When unstrained Pt (Fm-3m) is measured, the plasma energy is 5.15 eV (Drude fit by eye to infrared optical constants). When unstrained Pt (fcc, Fm-3m) is measured, the plasma energy is 5.15 eV (optical). We ran PBEsol on Pt (space group Fm-3m) (+3% uniaxial strain along [111]) and found that its DOS near EF (about ±0.2 eV) is 1.751 states/eV per atom, its average electron speed at the Fermi level is 4.315 10⁵ m/s, its orientationally averaged unscreened plasma frequency is 8.887 eV, its free-carrier plasma energy in the ab plane is 9.165 eV, its ħω_p,c is 8.303 eV and its bulk resistivity × MFP, directional mean is 3.571 10⁻¹⁶ Ω m².

When Pt2TaS3Se3 (space group P3m1, #156) (uniaxial [1-100] strain of -0.8%) is calculated with rMS-RPBEl, the DOS near EF (about ±0.2 eV) is 0.233 states/eV per atom.

We ran HSE06 on GaHfSi (space group Imma, #74) and found that its DOS near EF (about ±0.2 eV) is 0.501 states/eV per atom.

When Pb2GeSi (space group P3m1, #156) is calculated with HSE06, the DOS near EF (about ±0.2 eV) is 0.331 states/eV per atom.

We ran WC on SnAuAg (space group F-43m, #216) and found that its DOS near EF (about ±0.2 eV) is 0.377 states/eV per atom and its average electron speed at the Fermi level is 10.87 10⁵ m/s.

When Ru3NbTaW (space group P4mm, #99) is calculated with HSE12, the DOS near EF (about ±0.2 eV) is 0.467 states/eV per atom.

We ran PBEsol on AlAuHf (space group P-6m2, #187) and found that its DOS near EF (about ±0.2 eV) is 0.508 states/eV per atom, its average electron speed at the Fermi level is 4.894 10⁵ m/s and its structural energy difference relative to the F-43m form is -46.14 meV/atom.

When Zn2Au2LaB (space group P4/mmm, #123) (at the lattice parameters of LaRh2Zn2B) is calculated with HSE12s, the DOS near EF (about ±0.2 eV) is 0.453 states/eV per atom.

We ran vdW-DF3-opt1 on Zr4Cr (space group R-3m) and found that its DOS near EF (about ±0.2 eV) is 1.104 states/eV per atom.

When AgSO4 (space group I-4, #82) is calculated with PBEsol+SOC, the DOS near EF (about ±0.2 eV) is 0.617 states/eV per atom.

When gamma-CuTi-type AgTi (applied [100]–[001] shear of +2.4%) is calculated with LDA, the DOS near EF (about ±0.2 eV) is 0.516 states/eV per atom and the average electron speed at the Fermi level is 3.585 10⁵ m/s.

We ran r²SCAN+rVV10 on B19 WIr (space group Pmma) (-1.5% biaxial strain in the (010) plane) and found that its DOS near EF (about ±0.2 eV) is 0.570 states/eV per atom, its average electron speed at the Fermi level is 6.110 10⁵ m/s, its elastic strain energy is 17.25 meV/atom and its average in-plane stress (σxx + σyy)/2 (tensile > 0) is -12.58 GPa.

We ran rev-vdW-DF2 on MgAuCa2 (space group P4/mmm, #123) (at the lattice parameters of Ca2AuAg) and found that its DOS near EF (about ±0.2 eV) is 0.722 states/eV per atom and its average electron speed at the Fermi level is 5.327 10⁵ m/s.

We ran r2SCAN on RhRuZrZn (space group F-43m, #216) and found that its DOS near EF (about ±0.2 eV) is 0.650 states/eV per atom, its average electron speed at the Fermi level is 4.498 10⁵ m/s, its orientationally averaged unscreened plasma frequency is 5.136 eV and its bulk resistivity × MFP, directional mean is 9.678 10⁻¹⁶ Ω m².

We ran vdW-DF2 on δ-Ni2Al3 (applied [0001]–[11-20] shear of +2.25%) and found that its DOS near EF (about ±0.2 eV) is 0.273 states/eV per atom, its elastic strain energy is 1.723 meV/atom and its shearing stress (τ) is 1.678 GPa.

We ran r2SCAN on W3Nb (space group P4_2/mmc, #131) and found that its DOS near EF (about ±0.2 eV) is 0.635 states/eV per atom.

When KNaSn2Bi2 (space group P4mm) is calculated with PBEsol, the DOS near EF (about ±0.2 eV) is 0.451 states/eV per atom.

We ran LDA on SnCoSi (space group F-43m, #216) and found that its DOS near EF (about ±0.2 eV) is 0.461 states/eV per atom, its average electron speed at the Fermi level is 6.403 10⁵ m/s, its VRH shear modulus G is 44.61 GPa, its VRH Young's modulus is 120.7 GPa, its elastic stiffness c11 is 208.8 GPa and its elastic stiffness c12 is 100.2 GPa.

Measurements on ErPdSn (Pnma) find an ordered moment of 9 μB (for Er, at 1.5 K). We ran HSE06 on ErPdSn (space group P-62m) and found that its DOS near EF (about ±0.2 eV) is 0.290 states/eV per atom, its DOS spin polarization near EF is -5.15 % and its highest spin magnetic moment among all atomic sites is 3.035 μ_B.

We ran PBEsol on Cd3Co2Ni (space group P4/mmm, #123) (at the lattice parameters of NiCo2Al3) and found that its DOS near EF (about ±0.2 eV) is 0.955 states/eV per atom, its DOS spin polarization near EF is -38.18 % and its highest spin magnetic moment among all atomic sites is 0.219 μ_B.

We ran HSE06 on Ta3Sc (space group P6_3/mmc, #194) and found that its DOS near EF (about ±0.2 eV) is 0.753 states/eV per atom.

We ran LDA+SOC on ZrHfCSe (space group P6_3mc, #186) (at the lattice parameters of HfZrCS) and found that its DOS near EF (about ±0.2 eV) is 0.172 states/eV per atom.

When AlTa2C MAX phase ((11-20) in-plane biaxial strain of -2%) is calculated with r2SCAN, the DOS near EF (about ±0.2 eV) is 0.294 states/eV per atom, the elastic strain energy is 14.26 meV/atom and the average in-plane stress (σxx + σyy)/2 (tensile > 0) is -8.034 GPa.

When RuNb2 (space group P-3m1, #164) (at the lattice parameters of Hf2Ru) is calculated with PBEsol, the DOS near EF (about ±0.2 eV) is 0.528 states/eV per atom.